Calculated properties

Formula, Space group, observed, Functional, "Volume by a learned potential, on a structure that it relaxed and DFT didn't [Å³ per atom]", "Formation energy by a learned potential, on a structure that it relaxed and DFT didn't [eV per atom]", "Energy above rivals by a learned potential, on a structure that it relaxed and DFT didn't [meV per atom]"
SeO2, #19, "SeO2 (P42/mbc): volume = 14.58 Å³/atom (139 K, diffraction), formation enthalpy = -225.4 kJ/mol, or -0.7787 eV/atom (298 K)", "a learned potential, on a structure that the potential relaxed and DFT didn't", 14.35, -0.778, 18
Ba3Pb4Zr2O7S4, #139, -, "a learned potential, on a structure that the potential relaxed and DFT didn't", 19.87, -2.321, 54
Pd5Ga2O8, #10, -, "a learned potential, on a structure that the potential relaxed and DFT didn't", 12.03, -1.089, 63
Li2PtAg2, #166, -, "a learned potential, on a structure that the potential relaxed and DFT didn't", 14.90, -0.240, 48